Simulation summary

Q: What does r2SCANh give for Na3Ag2AuS3 (Cmcm)?
A: The static k value is 7.

Task: estimate the DFT-r2SCAN result for NaK2PO4 (Pnma).
Answer: static k value 7

Q: What does r2SCANh give for cubic WSnO4?
A: The static k value is 14.

Q: What does HSE06+D3 give for AuSiAs (R3m)?
A: The static k value is 11.

Task: estimate the DFT-r2SCAN result for SmY2Ta3O12 (C2/c).
Answer: static k value 19

Q: What does r2SCANh give for Nb2TaNaO5F6 (C2/c)?
A: The static k value is 17.

Task: estimate the DFT-r2SCAN result for ZnAl3GeN5 (P21).
Answer: static k value 9

As measured, Al0.75Sc0.25N (wurtzite, P63mc) has a static permittivity of 12.5 (film, along c, impedance spectroscopy).
Q: What does DFT-r2SCAN give for Al3ScN4 (Pmn2_1)?
A: The static k value is 10.

Task: estimate the r2SCAN, with HSE06's ε∞ result for Gd5Sc3O12 (I212121).
Answer: static k value 17

Q: What does DFT-r2SCAN give for Be2SrSi2O7 (Pmn2_1)?
A: The static k value is 11.

Task: estimate the r2SCAN+U, with HSE06's ε∞ result for Na2CuTiO4 (P-1).
Answer: static k value 20

Q: What does DFT-PBEsol give for Al4Na2O7 (P-1)?
A: The static k value is 14.